Computed values

HSE06 gives CuBO2 delafossite a calculated minimum direct band gap of 3.29 eV, a calculated density of 5.90 g cm⁻³ and an energy relative to competing phases of 782 meV atom⁻¹.
HSE06 predicts that monoclinic Y6Cu3I25 (space group Cm) has a calculated minimum direct band gap of 1.65 eV.
r2SCAN+rVV10 predicts that tetragonal indium monosulfide (space group I4/mmm) has a calculated minimum direct band gap of 1.45 eV. In the lab, InS (orthorhombic, Pnnm) shows a smallest direct gap of 2.58 eV (single crystal, 10 K, optical absorption).
r2SCAN+rVV10 gives LaCuZnAs2 (space group P3m1) a calculated minimum direct band gap of 0.74 eV.